| compound | symmetry | system | functional | mean atomic volume [Å³/atom] | experimental value |
|---|---|---|---|---|---|
| ZnAl2O4 spinel | Fd-3m | +1.5% biaxial strain in the (001) plane | GGA-PBE | 9.9 | unstrained ZnAl2O4 (Fd-3m): volume = 9.44 Å³/atom (diffraction) |
| NaAgTa2O6 | R3 | at 2 GPa | MACE-MPA-0 (machine-learned potential) | 12.2 | - |
| LuYAl2O6 | Imm2 | - | r²SCAN | 10.0 | - |
| Y6AlGaC2 | Fm-3m | - | PET-MAD-S 1.6 (machine-learned potential) | 23.0 | - |